{"formula": "Mo2RuCo5 intermetallic", "sg": "No. 38", "xc": "MACE-MPA-0 (machine-learned potential)", "V/N [Å3/atom]": 12.0}
{"formula": "C10H8As3O6V", "sg": "C2", "xc": "rVV10", "V/N [Å3/atom]": 13.0}
{"formula": "VMoB3 (vanadium molybdenum boride)", "sg": "No. 63", "xc": "MACE-MPA-0 (machine-learned potential)", "relative energy vs. C2/m ordering [meV/atom]": 49.09}
{"formula": "Pb5SSe4", "sg": "C2/m", "case": "+1% biaxial strain in the (001) plane", "xc": "HSE06", "calculated min. direct gap [eV]": 0.856, "E_strained − E_unstrained [meV/atom]": 1.787, "mean in-plane stress σ∥ (positive = tensile) [GPa]": 1.009}
{"formula": "La2Y3ScSe9 (lanthanum yttrium scandium selenide)", "sg": "No. 156", "xc": "PBEsol", "electron effective mass m* [m₀]": 0.66}
{"formula": "BiPSe3", "sg": "P21/m", "case": "on the lattice of BiAsSe3", "xc": "evGW@r²SCAN", "calculated bandgap [eV]": 0.73}
{"formula": "V2TiSi2C5", "sg": "No. 156", "case": "+1% equibiaxial strain in (0001)", "xc": "r²SCAN", "remark": "doubtful: the average over energy may be far from the value at the Fermi level itself, and can even change the other way", "DOS within ~0.2 eV of EF [states/eV per atom]": 0.414}
{"formula": "L12 Fe3Ga", "xc": "SevenNet-0 (machine-learned potential)", "modulus of rigidity (Hill average) [GPa]": 58.90, "Hill-averaged Young's modulus [GPa]": 159.5, "c11 [GPa]": 222.7, "c12 [GPa]": 161.9, "c44 [GPa]": 91.54, "Poisson's ratio νH in the Hill approximation": 0.354}
{"formula": "HgSe (mercury selenide)", "sg": "No. 139", "xc": "LDA", "V/N [Å3/atom]": 22.4, "measured": "HgSe (F-43m): volume 28.15 Å³/atom (diffraction)"}
{"formula": "Rb2LiScH6 (rubidium lithium scandium hydride)", "sg": "No. 225", "xc": "PBEsol", "calculated bandgap [eV]": 2.44}
{"formula": "FeCo4Ga3 intermetallic", "sg": "No. 47", "xc": "MS-B86bl", "remark": "doubtful", "net magnetization [μB/atom]": 0.70}
{"formula": "Hf2Ti2MoIr3", "sg": "I-4m2", "case": "+0.5% biaxial strain in the (001) plane", "xc": "r²SCAN", "out-of-plane strain normal to (001) [%]": -0.353}
{"formula": "Cs2TeO2F4", "sg": "I4/mmm", "xc": "HSE06", "calculated bandgap [eV]": 5.31}
{"formula": "W2B", "sg": "I4/mcm", "case": "-1.5% uniaxial strain along [001]", "xc": "HSE06", "V/N [Å3/atom]": 12.1, "measured": "unstrained W2B (I4/mcm): volume 12.26 Å³/atom (diffraction)"}
{"formula": "Fe4O5 (iron oxide)", "sg": "No. 63", "xc": "PBEsol", "remark": "not the ground state", "E_f [eV per atom]": -1.07}
{"formula": "Ti2RuPt3Si4", "sg": "P-4m2", "case": "at 15 GPa", "xc": "r²SCAN", "V/N [Å3/atom]": 14.4}
{"formula": "MgC2", "sg": "P42/mnm", "xc": "LDA", "V/N [Å3/atom]": 12.2}
{"formula": "CrAl", "sg": "P4/nmm", "xc": "PBEsol", "DOS within ~0.2 eV of EF [states/eV per atom]": 0.532, "avg. Fermi velocity vF [10⁵ m/s]": 3.408, "modulus of rigidity (Hill average) [GPa]": 107.8, "Hill-averaged Young's modulus [GPa]": 266.1, "c11 [GPa]": 308.2, "c12 [GPa]": 103.2}
{"formula": "Ga (gallium)", "sg": "No. 166", "xc": "HSE12s", "remark": "doubtful", "avg. Fermi velocity vF [10⁵ m/s]": 15.11}
{"formula": "Mg2WN3 (magnesium tungsten nitride)", "sg": "No. 15", "xc": "r²SCAN", "E_f [eV per atom]": -0.94}
{"formula": "BaAl2SnO6", "sg": "R-3", "xc": "HLE16", "remark": "doubtful", "hole eff. mass (directional harmonic avg.) [m₀]": 2.606}
{"formula": "orthorhombic CsPbBr3", "sg": "Pnma", "xc": "MGGAC", "onset energy of strong light absorption (abs. coeff. 10/μm) [eV]": 4.597, "reflectance R at λ = 589 nm [%]": 10.61, "real part of the complex refractive index at 589 nm": 1.966, "extinction coefficient at 589 nm": 0.000, "real part of the complex refractive index at 193 nm": 1.817, "extinction coefficient at 193 nm": 1.349}
{"formula": "Cu2CdGeSe2Te2", "sg": "C2", "case": "-1.6% biaxial strain in the (010) plane", "xc": "HSE06", "calculated min. direct gap [eV]": 0.819, "E_strained − E_unstrained [meV/atom]": 3.025, "mean in-plane stress σ∥ (positive = tensile) [GPa]": -1.051}
{"formula": "NiCr2SnO6", "sg": "R3", "case": "-1.5% biaxial strain in the (11-20) plane", "xc": "r²SCAN", "V/N [Å3/atom]": 10.2}